- LaBi3Al4O12 [Im-3m]: HSE06@PBE calculated VBM–CBM gap 3.94 eV
- NiAs-type CrSb [P63/mmc], (11-20) surface, 4.0 Å film: SevenNet-l3i5 (machine-learned potential) surface energy 0.63 J m⁻²
- B11 ZrAg: MEAM (force field) cell volume per atom 20.0 Å³/atom [measured: volume = 19.85 Å³/atom (diffraction)]
- BaMn2Sb2 [I4/mmm], (101) surface plane, 8.4 Å film: DFT (r2SCAN) (remark: not the ground state; doubtful) vacuum work function 3.14 eV